MnHfO2Br2 (Pmm2)
functional: vdW-DF-C09
largest spin moment on one atom: 4.483 μB

WVSe2Te2 (P-6m2), FM
functional: DFT (r2SCAN)
largest spin moment on one atom: 1.204 μB

Na2VO3F (Pnma)
functional: PBE+U
largest spin moment on one atom: 0.000 μB

spinel HgCr2S4
functional: hybrid DFT (HSE06)
largest spin moment on one atom: 3.042 μB
experimental value: ordered moment = 2.71 μB (for Cr, 4.2 K)

NiPS3 (C2/m)
functional: DFT-LDA
largest spin moment on one atom: 0.912 μB
experimental value: ordered moment = 1.05 μB (monoclinic layered honeycomb, for Ni, quoted from earlier experiment)

LiCrC2O6 (R32)
functional: DFT-LDA
largest spin moment on one atom: 2.854 μB

Rb2Co3O4 (C2/c)
functional: DFT (r2SCAN)
largest spin moment on one atom: 2.540 μB

MnSe (I-4m2), (110) biaxial strain, ε = +2%
functional: DFT (PBE)
largest spin moment on one atom: 4.030 μB
energy relative to the unstrained cell: 2.241 meV/atom
mean in-plane stress, positive in tension: 0.770 GPa

double perovskite Sr2CuWO6
functional: DFT (PBE)
largest spin moment on one atom: 0.590 μB
experimental value: ordered moment = 0.57 μB (for Cu, at 3 K, by neutron diffraction, on a powder)

Zn2CrFeO5 (P6_3/mmc)
functional: PBE+U
largest spin moment on one atom: 4.320 μB

CdNi3O4 (P1)
functional: DFT (r2SCAN)
largest spin moment on one atom: 1.370 μB

Sr11Gd3In3As12 (R3)
functional: PBE+U
largest spin moment on one atom: 6.920 μB

BaFe2S4 (P6_322)
functional: DFT-LDA
largest spin moment on one atom: 2.679 μB

V2MoReSeS7, nanosheet
functional: DFT (r2SCAN)
largest spin moment on one atom: 0.678 μB

Na2CoSn2O6 (Fdd2)
functional: PBE+U
largest spin moment on one atom: 2.670 μB

1T-VSe2 (P-3m1)
functional: hybrid DFT (HSE06)
largest spin moment on one atom: 1.526 μB